Calculated properties

We ran r2SCAN on CrP (chromium monophosphide) (P6₃/mmc) (constrained to the CrAs lattice) and found that its N(E) within ~0.2 eV of EF is 0.512 states/eV per atom, its degree of spin polarisation around EF is 47.56 % and its largest on-site spin moment is 3.001 Bohr magnetons.

In experiments on As (R-3m), the volume is 21.33 Å³/atom (78 K, diffraction). When As (Im-3m) is calculated with CHGNet 0.3.0 (machine-learned potential), the average volume per atom is 19 Å³/atom.